Formula, Space group, System, Theory, Remark, Volume per atom [Å^3/atom], expt.
Sc2SbPO6, R3m, -, SevenNet-0 (machine-learned potential), -, 15.0, -
ScCu₇O₁₂, Im-3, (110) in-plane biaxial strain of +3%, SevenNet-l3i5 (machine-learned potential), -, 9.9, -
Sr₂CoGe, R3m, +2% uniaxial deformation along [0001], PBEsol, -, 30.4, -
wakefieldite (yttrium orthovanadate), -, (100) in-plane biaxial strain of +1%, PET-OMat-S (machine-learned potential), -, 13.9, unstrained YVO4 (I41/amd): volume = 13.28 Å³/atom (diffraction)
Hf₆GeAs₂, P3, -, PBEsol, -, 18.7, -
TiO2(B), C2/m, -, r2SCAN, -, 12.0, TiO2 (P42/mnm): volume = 10.39 Å³/atom (diffraction)
PdTl₂F₆, P-3m1, -, r2SCAN, -, 15.7, -
Cr₂PdTe₆, P-31m, -, PBEsol, -, 24.3, -
Cr₂TaMoC₄, Pmm2, +1.5% uniaxial deformation along [010], MACE-MPA-0 (machine-learned potential), -, 9.8, -
Cu₈Ru, I4/mmm, -, PBEsol, -, 11.6, -
V₃CAs, Cmcm, -, r2SCAN, -, 12.0, volume = 12.21 Å³/atom (diffraction)
CoPdAu₂Sn₄, C2/m, -, SevenNet-l3i5 (machine-learned potential), -, 21.1, -
Y₂Ni₈SiGe, Immm, (001) in-plane biaxial strain of -1%, r2SCAN, -, 13.4, -
Zr₃Co₃Zn₂Hg, Amm2, (001) in-plane biaxial strain of -1.5%, PBEsol, -, 15.3, -
InPd2SnBi, C2/m, -, r2SCAN, -, 22.6, -
BeHg₃S₄, P-43m, at 1 gigapascals, rSCAN, -, 22.2, -
MgCd₈, I4/mmm, -, HSE06, -, 22.1, -
YAu₂Zn₅, Immm, (001) in-plane biaxial strain of +1.5%, PET-OMAD-S (machine-learned potential), -, 17.5, -
Ru2As2TeSe, P-1, at 2 GPa, r2SCAN, -, 18.7, -
Mn₂Li₃Au₃, Pmmm, -, PBEsol, not the ground state, 15.0, -
Ti₃VC₂P₂, P-3m1, +3.6% uniaxial deformation along [0001], MACE-MPA-0 (machine-learned potential), -, 12.2, -
CoPt₂Ni₉, P4/mmm, -0.8% uniaxial deformation along [100], EAM (force field), -, 11.2, -
ordered GeTe₀.₅S₁.₅, C2, -1% uniaxial deformation along [010], PET-OMat-S+D3(BJ) (machine-learned potential), -, 25.6, -
C₇H₇NO₃S, P-1, at 6 gigapascals, PET-MAD-S 1.6+D3(BJ) (machine-learned potential), -, 7.9, "C7H7NO3S (P-1) at ambient pressure: volume = 10.10 Å³/atom (120 K, diffraction)"
HfFe₂Al, Fm-3m, -, SevenNet-0 (machine-learned potential), -, 13.6, -
Sc3Ag2Hg, P4/mmm, -, BEEF-vdW, -, 21.2, -
Y₄P₃Bi, Pm-3m, -, MS2, -, 24.8, -
W4Ni, I4/m, -1% biaxial strain in the (001) plane, r2SCAN, -, 14.9, -
strontium oxide (SrO), P6₃/mmc, -, MACE-MPA-0 (machine-learned potential), -, 21.1, "SrO (Fm-3m): volume = 17.19 Å³/atom (298 K, diffraction)"
Ti₆Sc₂N, P-3m1, -, PET-OMAD-S (machine-learned potential), -, 16.5, -
Li2BaCrO4, I-42m, spins parallel, PBEsol, -, 12.7, -
MgCd₃TeSe₃, R3m, -, PBEsol, -, 29.2, -